HfTiS4 [P3m1] by r2SCAN+rVV10 → hole effective mass (harmonic mean over directions) 0.698 m_e
PbGe₃Se₄ [#6], +3% (001) biaxial strain by r2SCAN+rVV10 → me* 0.32 m_e
Ga5AlP6 [Cm], +3% biaxial strain in the (001) plane by HSE06@PBE → calculated direct gap Eg,dir 1.843 eV
pre-perovskite TiPbO₃ by SevenNet-0 (machine-learned potential) → average volume per atom 15.4 A^3/atom; vs observed: volume 14.65 Å³/atom (293 K, diffraction)